1. GaSc6N7 (No. 139), N-site P (P_{N}) (site 3 of 4), 14.3% P substitution: HISS+SOC (remark: doubtful: the k-points may have missed a band edge, or a crossing of bands) computed largest spacing between adjacent energy levels near the Fermi level 0.361 eV, computed gap between the highest occupied and lowest unoccupied levels 0.361 eV
2. MoWSSe3 (No. 11), two-dimensional structure, layer number N = 1: DFT-HSE06 (remark: doubtful) ionization potential (IP) 5.91 eV
3. TiSrN2(100) slab (No. 129), 13.5 Å thick film: DFT-PBEsol surface energy per unit area 1.33 J/m^2
4. Al2Co2Ti(110) slab (No. 107), 11.9 Å thick film: SOGGA work function 4.49 eV
5. Y4Co3Ga (Pmm2): DFT-r2SCAN (remark: doubtful) E_form -0.25 eV per atom
6. Mg2Cd3Te5 (Cm): evGW0@PBEsol computed largest spacing between adjacent energy levels near the Fermi level 2.090 eV, computed gap between the highest occupied and lowest unoccupied levels 2.090 eV [experiment: Cd0.6Mg0.4Te (alloy, F-43m): band gap 2.35 eV (film, 5 K)]
7. SnHg2Cu4GeS8 (No. 38): DFT (LDA) (remark: doubtful: it includes the strain energy of another functional's geometry) E_form -0.41 eV per atom
8. PtGeSb(001) slab (No. 14), 5.8 Å thick film: DFT-r2SCAN computed E_gap 0.00 eV
9. Sr5Se4Te (I4/m), (001) surface, 6.3 Å film: DFT-HSE06 computed E_gap 3.27 eV
10. CoPtSe4, Ga substituting for Co in a sheet, 1 in 6: DFT-HSE06 work function 6.09 eV
11. VMo6 (R-3m), (10-11) surface, 11.2 Å film: DFT (LDA) (remark: doubtful: it includes the strain energy of another functional's geometry) surface energy per unit area 3.65 J/m^2
12. AgPd5Y2 (No. 139): N12 DOS near E_F (about ±0.4 eV) 0.172 states/eV per atom
13. Ga2Nb5Sb (No. 140), neutral Nb-site vacancy (V_{Nb}) (4-fold site), 32-atom supercell: DFT-r2SCAN average outward displacement of the defect's nearest neighbors -0.211 angstrom, largest host-atom relaxation distance 0.223 angstrom
14. Zn3Cu2Au4, (001)-oriented film, ca. 12 Å thick, in the ordered crystal's own setting: DFT-r2SCAN work function 4.58 eV
15. HfZrN2 (P-6m2), C substituting for N, 12.5% C: optB88-vdW DOS near E_F (about ±0.4 eV) 0.242 states/eV per atom
16. wolframite-type magnesium tungstate (No. 13), W-site Sb (Sb_{W}), 1-in-4 replacement: MGGAC M_tot per cell 1 μB, largest local spin magnetic moment μ_spin 0.309 μB
17. TaMoSe3Te (Pmm2): optB86b-vdW (remark: doubtful: the cell's symmetry or starting geometry may have kept it from a lower structure) DOS near E_F (about ±0.4 eV) 0.624 states/eV per atom
18. orthorhombic distrontium silicide, neutral Sr-site vacancy (V_{Sr}) (3-fold site), supercell of 24 atoms, under strontium-rich conditions: PET-OMat-S (machine-learned potential) formation energy E_f 1.95 eV
19. Hf5Te8 (No. 12): DFT-HSE06 DOS near E_F (about ±0.4 eV) 0.370 states/eV per atom
20. AsNbO4 (No. 2), two-dimensional structure, 2L: r²SCAN+D3(BJ) cleavage energy E_cl 0.28 J/m^2
21. CaY6Se8 (Fm-3m), neutral B interstitial, 60-atom cell: DFT (LDA) (remark: doubtful) DOS near E_F (about ±0.4 eV) 0.346 states/eV per atom
22. BaThSb2 (R-3m), (11-20) surface, 11.5 Å film: HISS EA 3.34 eV
23. LaPdGaAl2 (Imm2), (010) surface, 8.7 Å film: PET-MAD-S 1.6 (machine-learned potential) surface energy per unit area 1.23 J/m^2
24. Al2Si2S3O3 (No. 1): DFT-HSE06 theoretical density 2.943 g/cm^3, mean NN distance 1.855 angstrom, lattice parameter a 5.237 angstrom, b-axis lattice constant 5.259 angstrom, lattice constant c 6.053 angstrom, average distance between each O atom and its closest neighbour 1.672 angstrom